Simulation summary

(0001) SrCu2Ga surface (R-3m) by r2SCAN meta-GGA => molecular NH3 adsorption energy (DFT, r2SCAN) -0.63 eV
(100) Li surface (Fm-3m) by RPBE (remark: on (100)) => RPBE energy barrier for H2O dissociation from the molecularly adsorbed state 0.31 eV, ETS for H2O dissociation in RPBE -0.182 eV, RPBE dissociative adsorption energy of H2O (adjacent fragments) -2.64 eV
(001) Gd4Si3S12 surface (P21/c) by r2SCAN meta-GGA => molecular H2 adsorption energy (DFT, r2SCAN) -0.18 eV
Zr15NiSi16 (Cm), dilute Ni impurity by r2SCAN meta-GGA (remark: with the Ni on Si) => dopant heat of solution ΔH_sol -0.44 eV, dopant solution enthalpy ΔH_sol at the solid solubility limit 0.47 eV, dopant relaxation volume -0.3 Å3, binding energy of the impurity-vacancy pair -0.72 eV
La2O2Se (P-3m1) by r2SCAN+D4 => enthalpy of formation -3.44 eV/atom
AuGe2Si21O48 (C2) by r2SCAN meta-GGA (remark: the magnetic order is undecided) => maximum on-site magnetic moment 0.23 μ_B, magnetisation μ0M 0.01 T, magnetic energy difference ΔE = E_other − EFM (lowest-energy other order) 0.0 meV per magnetic atom
orthorhombic SrZrO3 (Pnma) by r2SCAN meta-GGA => self-trapped hole (STH) level above Ev 1.62 eV, hole self-trapping energy 0.58 eV, depth of the self-trapped hole level on O 1.62 eV
(11-3) ZrNi3Ge2 surface (C2/m), nonmagnetic calculation by r2SCAN+rVV10 => surface energy per unit area 1.86 J/m²
L12 FePd3 by r2SCAN meta-GGA => magnetization M 1.11 μ_B/atom; vs experiment: saturation moment per atom = 1.09 μB (experimental moment per formula unit)
NaSc3S4 (R-3m) by r2SCAN meta-GGA => surface energy weighted by Wulff facet area fractions 0.55 J/m², Wulff shape flatness 1.049, elongation of the equilibrium morphology 1, Wulff crystal sphericity 0.83, nanoparticle formation energy (size 5 nm) -1.971 eV/atom
(10-10) GaTi3N2 surface (P63/mmc) by DFT (PBEsol) => surface energy per unit area 1.81 J/m²
Rb2ZrBr6 (Fm-3m) by r2SCAN+rVV10 => magnetization M 0.00 μ_B/atom
ordered ZnSe0.25S0.75 (P-43m) by r2SCAN meta-GGA => bulk modulus B 75 GPa
CaCu5-type SrCu5 (P6/mmm) by r2SCAN meta-GGA => modulus of elasticity in shear 35 GPa, Young's modulus E 93 GPa
Ga31AlO48 (R3) by B3LYP => volume 9.8 Å^3/atom
Ba2In5P5 (Pnma) by HSE06 hybrid DFT => calculated lowest direct bandgap 0.86 eV, calculated band gap with SOC 0.86 eV
Bi2Ga4S9 (P21/m) by HSE06+D3 => magnetization M 0.00 μ_B/atom
Ag2GeS3 (Cmc21), titanium at the germanium position (TiGe) by the study of a defect (r2SCAN, against HSE06's band edges) => defect formation energy at mid-gap under the most favorable growth conditions 0.39 eV, formation energy of the defect on its preferred site (Fermi level at midgap, most favourable chemical potentials) 0.39 eV
Ag4CrIr3(SO4)8 (P-1) by r2SCANh (remark: the magnetic order is undecided) => magnetization M 0.06 μ_B/atom
(102) In2GeS surface (I-42d) by r2SCAN meta-GGA => surface energy per unit area 0.56 J/m²
Ca2Ni2H5 (P4/mmm) by r2SCAN meta-GGA => modulus of elasticity in shear 52 GPa, Young's modulus E 130 GPa
Li6Pt2Sn (R-3m) by r2SCAN meta-GGA => D_calc 6.90 g cm⁻³, energy above the convex hull of competing phases 9 meV atom⁻¹, energy of cohesion 3.20 eV/atom, electronic density of states at the Fermi level N(EF) 0.19 per eV per atom
(001) RbCu4Se3 surface (P4/mmm) by r2SCAN meta-GGA => surface energy per unit area 0.33 J/m²
CaIr2O6 (P-31m), (0001) surface by r2SCAN meta-GGA => surface energy per unit area 0.88 J/m²